DFT results

crystal  space group  case  measured  theory  remark  result
magnesium niobium oxide Mg2Nb2O7  C2/m, no. 12  -  -  DD-r²SCANH  -  threshold energy for strong absorption (10 per micrometer) 6.736 eV; power reflection coefficient at 589 nm 8.571 %; n at 589 nm 1.828; extinction coefficient at 589 nm 0.000; n at 193 nm 2.309; extinction coefficient at 193 nm 0.013
C20H14N2  P-1, no. 2  pressurized to 2 GPa  C20H14N2 (P-1) at ambient pressure: volume 9.28 Å³/atom (296 K, diffraction)  PET-OMat-S+D3(BJ) (machine-learned potential)  doubtful: it relaxed to a cell whose proportions differ from the given one's by over 8%  cell volume per atom 8 Å³ per atom
wurtzite indium arsenide  -  -0.8% biaxial strain parallel to (10-10)  InAs (P63mc): a = 4.274, c = 7.025 Å (nanostructure, X-ray diffraction); unstrained InAs (cubic, F-43m): density 5.667 g/cm³ (300 K)  r²SCAN  -  length of lattice vector c 7.027 Å; density 5.583 g/cc; mean NN distance 2.634 Å; minimum first-shell coordination distance d_min of As 2.634 Å; longest As–neighbour distance in the first coordination sphere 2.640 Å; (10-10) out-of-plane strain 0.596 %
C6H8Al2O4  P-1  at 4.5 GPa  -  HSE06+D3(BJ)  -  calculated energy gap 3.4 eV
B4P2AsSb  P3m1, no. 156  -  -  r²SCAN  -  Debye characteristic temperature from elastic data 737.3 K
cubic antiperovskite SnCa3O  -  -  -  r²SCAN  doubtful  calculated energy gap 0.2 eV
Mg-Ti-Hg compound Mg2TiHg  P4/mmm, no. 123  -  -  GGA-PBEsol  -  electronic density of states near the Fermi level (within about 0.2 eV) 0.883 states/eV per atom; ⟨vF⟩ 3.251 10⁵ m/s; Hill shear modulus 37.22 GPa; E_VRH 95.72 GPa; elastic tensor component C11 100.1 GPa; elastic tensor component C12 76.62 GPa
LaTeSe2O  P4/nmm, no. 129  -  -  MVS  -  electronic density of states near the Fermi level (within about 0.2 eV) 0.148 states/eV per atom
Cu2BiBSe4  Ama2  -  -  r²SCAN  -  electronic density of states near the Fermi level (within about 0.4 eV) 0.152 states/eV per atom
Hf3GeO  Cmcm, no. 63  -  -  mBEEF  -  electronic density of states near the Fermi level (within about 0.2 eV) 0.281 states/eV per atom
ordered Zn0.5Cd0.5Te  P-4m2, no. 115  ε_[110] = -3%, uniaxial  -  GGA-PBEsol  -  cell volume per atom 31 Å³ per atom
C12H12S4  P21/c  at 1 GPa  -  rVV10  doubtful: the cell isn't fully relaxed  reciprocal of the direction-averaged inverse hole effective mass 0.817 m₀
XeC2O4F2  C2/m, no. 12  pressurized to 6 GPa  -  HSE06+D3(BJ)  -  calculated energy gap 4.4 eV
Mn5Si2Al  I4/mmm, no. 139  -  -  GGA-PBEsol  -  bulk modulus B0 203 GPa
calcium indium aluminum selenide CaInAlSe4  I-4, no. 82  -1% biaxial strain parallel to (100)  -  GLLB-SC  doubtful  reciprocal of the direction-averaged inverse hole effective mass 1.412 m₀
Hf-Ni-Cu compound Hf2Ni3Cu3  R32, no. 155  -  -  r²SCAN  -  cell volume per atom 13 Å³ per atom
Be2Zn3S3Te2  R3m  +3.6% shear strain between [0001] and [1-100]  -  PET-OMat-S+D3(BJ) (machine-learned potential)  -  strain energy per atom 2.110 meV per atom; σ_shear 0.923 GPa
lead cadmium tin selenide PbCdSn2Se4  Imma, no. 74  -  -  HSE12s  -  calculated energy gap 0.0 eV
Mg4KPAs2  P4/mmm, no. 123  pressurized to 3 GPa  -  GLLB-SC  -  calculated energy gap 2.2 eV
ordered Mg0.25Cd0.25Hg0.5Se  I-42m, no. 121  +2% biaxial strain parallel to (110)  -  GGA-PBEsol  -  cell volume per atom 29 Å³ per atom
ZnNa2SiTe4  I-4, no. 82  pressurized to 2 GPa  -  TASK  -  calculated direct gap Eg,dir 2.654 eV
AlAuTeSe  P4mm, no. 99  pressurized to 2 GPa  -  MACE-MPA-0 (machine-learned potential)  -  cell volume per atom 23 Å³ per atom
zirconium vanadium indium carbide Zr3VIn2C2  P3m1, no. 156  -  -  PBEsol+DMFT  -  largest long-lived d-shell local moment in the paramagnetic state 0.382 μ_B; maximum equal-time d-shell moment 1.889 μ_B; ratio of the quasiparticle effective mass to the band mass 1.255
HfBa2OS3  Immm, no. 71  -  -  LDA  -  calculated energy gap 1.5 eV
magnesium cadmium mercury telluride Mg3Cd2HgTe6  Cm, no. 8  ε_[100] = -3%, uniaxial  -  GGA-PBEsol  -  calculated energy gap 0.9 eV
lithium uranium oxide Li2UO3  C2/m, no. 12  -  -  SevenNet-0 (machine-learned potential)  -  formation energy from the elements -2.5 eV atom⁻¹
helium (He)  Fm-3m, no. 225  -  -  LDA  -  conduction-band effective mass 1.10 m₀
Co-Pt compound Co2Pt  Cmcm, no. 63  ε_[100] = -2.4%, uniaxial  -  GGA-PBEsol  -  electronic density of states near the Fermi level (within about 0.2 eV) 0.784 states/eV per atom; degree of spin polarisation around EF -62.16 %; largest single-site spin moment (m_max) 1.741 μ_B; MAE per atom (> 0 for easy axis) 0.495 meV per atom; magnetocrystalline anisotropy energy per unit volume (positive values favor an easy axis) 6.609 MJ/m³; μ_orb of the most magnetic element 0.053 μ_B
lead aluminum tantalum oxide Pb2AlTaO6  P4/mmm, no. 123  -  -  GGA-PBEsol  without LO-TO splitting  maximum zone-center phonon frequency (no LO-TO splitting) 736 1/cm
tin selenide (SnSe)  I4/m, no. 87  pressurized to 2 GPa  SnSe (Fm-3m) at ambient pressure: volume 27.27 Å³/atom (diffraction)  r²SCAN  -  cell volume per atom 31 Å³ per atom
ordered Hg0.5Zn0.5S  P6_3mc, no. 186  -  -  PET-OMat-S (machine-learned potential)  without LO-TO splitting  maximum zone-center phonon frequency (no LO-TO splitting) 312 1/cm
Cr4NbGa3  I4/mmm  -  -  r²SCAN  -  electronic density of states near the Fermi level (within about 0.2 eV) 0.296 states/eV per atom; degree of spin polarisation around EF -49.81 %; largest single-site spin moment (m_max) 2.745 μ_B